| formula | symmetry | case | lab value | method | computed band gap [eV] |
|---|---|---|---|---|---|
| rhombohedral COS | #160 | - | - | HSE06+D3 | 6.18 |
| α-CF4 | - | at a pressure of 1.5 GPa | - | DD-PBE0 | 17.26 |
| 1T-PdSe2 | - | +2.4% [0001] uniaxial strain | unstrained PdSe2 (Pbca): band gap = 0.4 eV (powder, resistivity) | HSE12s | 0.00 |
| Nb2WVSe8 | Cmmm | - | - | hybrid DFT (HSE06) | 0.00 |
| monoclinic Ga2SZr4 | #12 | - | - | DFT (PBEsol) | 0.00 |
| cubic Au2CuSn | #225 | at a pressure of 4 GPa | - | optB88-vdW | 0.00 |
| wurtzite CGe | - | - | - | hybrid DFT (HSE06) | 3.27 |
| cubic AtIn | #225 | - | - | hybrid DFT (HSE06) | 1.29 |
| tetragonal CuFe6Ni7 | #123 | at a pressure of 1.5 GPa | - | DFT (r2SCAN) | 0.00 |
| VRu7 | P-6m2 | - | - | hybrid DFT (HSE06) | 0.00 |
| SnC | P21/m | at 2.5 GPa | - | hybrid DFT (HSE06) | 0.00 |
| monoclinic As3Ga7N2P2 | #8 | - | - | hybrid DFT (HSE06) | 1.04 |